Calculated properties

DFT (PBEsol) gives ZrBH [R-3m] a volume of 9.5 Å³ per atom. r2SCAN meta-GGA gives tetragonal LaThGeAs [P4/mmm] a volume of 28.9 Å³ per atom. r2SCAN meta-GGA predicts that PdH [Fm-3m] has a volume of 8.6 Å³ per atom. Measurements on PdH (Fm-3m) find a volume of 8.52 Å³/atom (diffraction). r2SCAN meta-GGA gives TiMoN2 [P63/mmc] a volume of 9.7 Å³ per atom. r2SCAN+rVV10 gives cubic CaRh [Pm-3m] a volume of 19.2 Å³ per atom. r2SCAN meta-GGA predicts that tetragonal Sm5AgS8 [I-4] has a volume of 21.8 Å³ per atom. r2SCAN+rVV10 gives orthorhombic Ba2ThC6 [Cmmm] a volume of 20.1 Å³ per atom. r2SCAN meta-GGA gives rhombohedral BaNb2O3(PO4)2 [R32] a volume of 13.8 Å³ per atom. DFT (PBE) gives NiAs-type NiBi a volume of 19.9 Å³ per atom. r2SCAN meta-GGA predicts that orthorhombic Nb5AlSn3 [Cmcm] has a volume of 19.0 Å³ per atom. r2SCAN meta-GGA predicts that tetragonal TlNi2S2 [I4/mmm] has a volume of 18.3 Å³ per atom. In the lab, it shows a volume of 18.36 Å³/atom (diffraction). r2SCAN+rVV10 predicts that TaNBr2 [Imm2] has a volume of 23.4 Å³ per atom.